Simulation summary

When tetragonal Ti4TaAg3 (space group P4/mmm) is calculated with GGA-PBEsol, the formation energy is 0.03 eV per atom.
We ran GGA-PBEsol on 10H-ZnS (space group P63mc) (+1.5% (11-20) biaxial strain) and found that its average volume per atom is 19.6 Å³ per atom. In the lab, unstrained ZnS (10-layer polytype, P63mc) shows a volume of 19.76 Å³/atom (diffraction).
We ran HSE03 on BaTeSe2 (space group P4mm) (+1% biaxial strain in the (001) plane) and found that its mean Fermi speed is 4.354 10⁵ m/s.
We ran r²SCAN on Ge5Si3 (space group R3m) (+1.2% uniaxial strain along [11-20]) and found that its energy relative to the unstrained structure is 1.467 meV per atom and its applied uniaxial stress (σ > 0 for tension) is 1.793 GPa.